Calculated properties

As measured, unstrained CoFe (Pm-3m) has a volume of 11.66 Å³/atom (diffraction).
Task: estimate the EAM (force field) result for CoFe (space group C2/m) (+3% uniaxial strain along [010]).
Answer: atomic volume 11.5 Å³/atom

Task: estimate the DFT (PBE) result for rock-salt HgTe (space group Fm-3m) (remark: doubtful: it includes the strain energy of another functional's geometry).
Answer: relative energy vs. the wurtzite polymorph 143.2 meV per atom

Task: estimate the rev-vdW-DF2 result for PbGePBr (space group Pmn21) (under biaxial strain of -1% in the (010) plane).
Answer: lattice parameter along the a axis 3.832 Å, lattice constant b 11.54 Å, unit-cell parameter c 4.573 Å, density ρ 6.415 g cm⁻³, average nearest-neighbor distance ⟨d_NN⟩ 2.654 Å and shortest P nearest-neighbour distance 2.387 Å

Q: What does PET-OMAD-S+D3(BJ) (machine-learned potential) give for spinel Sn3N4 (space group Fd-3m)?
A: The atomic volume is 12.9 Å³/atom.

Q: What does revTPSS give for PbBaO2S (space group P4/mmm) (remark: doubtful)?
A: The DOS within ~0.2 eV of E_F is 0.256 states/eV per atom.

Task: estimate the DFT (PBEsol) result for TiSi2O6 (space group C222) (-1.5% biaxial strain in the (100) plane).
Answer: lattice parameter along the a axis 5.255 Å, lattice constant b 9.314 Å, unit-cell parameter c 5.754 Å, density ρ 2.358 g cm⁻³, average nearest-neighbor distance ⟨d_NN⟩ 1.646 Å and shortest O nearest-neighbour distance 1.626 Å

Q: What does DFT (PBE) give for ordered Mg0.5Zn0.5O (space group Pmn21)?
A: The bulk modulus B is 122 GPa.

When NiCsI3 (P63/mmc) is measured, the optical gap is 1.47 eV (powder, diffuse reflectance).
Task: estimate the DFT-LDA result for NiCsI3 (space group P63/mmc).
Answer: calculated smallest direct gap 0.486 eV

Task: estimate the HSE06 hybrid DFT result for ordered In0.875Al0.125N (space group Cm).
Answer: calculated smallest direct gap 1.114 eV

Q: What does SCAN give for Pb2InAg (space group P-6m2)?
A: The atomic volume is 27.6 Å³/atom.

Task: estimate the DFT (PBEsol) result for an ultrathin sheet of Sb2Te3 (diantimony tritelluride).
Answer: ionization potential 4.86 eV

Task: estimate the DFT (PBEsol) result for NbWSi4 (space group Cmme).
Answer: heat of formation -0.51 eV per atom